Calculated properties

[PBE+D3(BJ)] tetragonal VWN₂Se₂ in P4/mmm, no. 123: net spin moment = 0.18 Bohr magnetons per atom
[DFT (LDA)] trigonal InScMn₂O₆ (indium scandium manganese oxide) in P-3m1, no. 164: net spin moment = 0.76 Bohr magnetons per atom
[PBE+U] NaMn4SbO7 in Cmc21: net spin moment = 0.00 Bohr magnetons per atom
[LDA+U] cubic MnCl₂ (manganese chloride) in Fm-3m, no. 225 (remark: not the ground state): net spin moment = 1.67 Bohr magnetons per atom
[DFT-PBE] C14 Laves phase NbFe2 in P63/mmc, -3% biaxial strain in the (0001) plane (remark: doubtful): net spin moment = 0.17 Bohr magnetons per atom
[DFT-PBEsol] monoclinic V₃Se₄ (vanadium selenide) in C2/m, no. 12, ferromagnetic (010) planes stacked antiferromagnetically: net spin moment = 0.00 Bohr magnetons per atom
[DFT (LDA)] CoNi in R-3m: net spin moment = 1.10 Bohr magnetons per atom; vs lab value: CoNi (Fm-3m): saturation moment per atom 1.2 μB (extrapolated to 0 K and infinite field, magnetic induction)
[DFT-r2SCAN] orthorhombic Co₅Ni₃Si₂Ge₂ in Pmm2, no. 25 (remark: doubtful): net spin moment = 0.15 Bohr magnetons per atom
[DFT-HSE06] monoclinic HFeO₂ in C2/c, no. 15: net spin moment = 0.00 Bohr magnetons per atom
[DFT-PBEsol] hexagonal intermetallic TiSn in P6₃mc, no. 186: net spin moment = 0.40 Bohr magnetons per atom
[DFT-HSE06] cubic perovskite SrCoO₃ in Pm-3m, no. 221: net spin moment = 0.83 Bohr magnetons per atom; vs lab value: saturation moment per atom 0.5 μB (cubic perovskite)
[SCAN] tetragonal BaMn₂Sb₂ (barium manganese antimonide) in I4/mmm, no. 139 (remark: not the ground state): net spin moment = 1.65 Bohr magnetons per atom
[vdW-DF-C09] tetragonal intermetallic CoAlCu₂ in P4mm, no. 99, constrained to the CoNiCu₂ lattice: net spin moment = 0.12 Bohr magnetons per atom
[DFT-r2SCAN] Ru5Ir3Ag2 in Cmmm: net spin moment = 0.49 Bohr magnetons per atom
[PBE+U] tetragonal Gd₂FeRh₅B₂ (gadolinium iron rhodium boride) in P4/mbm, no. 127: net spin moment = 1.02 Bohr magnetons per atom
[DFT-PBEsol] CrCoP in Pnma: net spin moment = 0.53 Bohr magnetons per atom
[SCAN] trigonal YbReMnSb₂ (ytterbium rhenium manganese antimonide) in P3m1, no. 156, +1.5% strain applied along the [0001] axis (remark: doubtful; 4f moments left out): net spin moment = 0.53 Bohr magnetons per atom
[DFT (LDA)] tetragonal intermetallic TiCo₂Al in P4/mmm, no. 123: net spin moment = 0.00 Bohr magnetons per atom; vs lab value: TiCo2Al (Fm-3m): saturation moment per atom 0.1875 μB (5 K, SQUID magnetometry)
[vdW-DF-cx] Cu3GeO4 in Cm: net spin moment = 0.00 Bohr magnetons per atom
[DFT-r2SCAN] L10 CoPt in P4/mmm, no. 123: net spin moment = 1.24 Bohr magnetons per atom; vs lab value: net moment 1.2 μB/atom
[DFT-PBE] MnHgPI in P3m1: net spin moment = 0.75 Bohr magnetons per atom
[PW91] cubic MnTe (manganese telluride) in Fm-3m, no. 225, ferromagnetic configuration: net spin moment = 2.12 Bohr magnetons per atom
[PBE+U] monoclinic EuGa₂As₂ (europium gallium arsenide) in P2/m, no. 10: net spin moment = 1.40 Bohr magnetons per atom
[PBE+U] Sr2Ca2Fe9O17 in C2: net spin moment = 0.47 Bohr magnetons per atom
[DFT-PBE] Nb3VO8 in P2/m, -4.5% biaxial strain in the (001) plane: net spin moment = 0.18 Bohr magnetons per atom
[PBE+U] orthorhombic Pb₂CaFeO₄ (lead calcium iron oxide) in Pmmm, no. 47: net spin moment = 0.50 Bohr magnetons per atom
[PBEsol+U] tetragonal SrMnF₄ (strontium manganese fluoride) in I4/mcm, no. 140: net spin moment = 0.83 Bohr magnetons per atom
[PBE+U] Gd2Ru2Ga in Cmce: net spin moment = 2.83 Bohr magnetons per atom
[DFT-PBEsol] trigonal intermetallic Mo₃Ru₆Co in P3m1, no. 156, -2.25% biaxial strain in (0001), no Poisson relaxation: net spin moment = 0.12 Bohr magnetons per atom
[DFT-PBE] orthorhombic intermetallic RuFe in Cmmm, no. 65: net spin moment = 1.66 Bohr magnetons per atom
[DFT-r2SCAN] FeAu2SiS4, sheet: net spin moment = 0.50 Bohr magnetons per atom
[revPBE] tetragonal CrMoC₂ (chromium molybdenum carbide) in P4/mmm, no. 123, constrained to the CrTaC₂ lattice: net spin moment = 0.49 Bohr magnetons per atom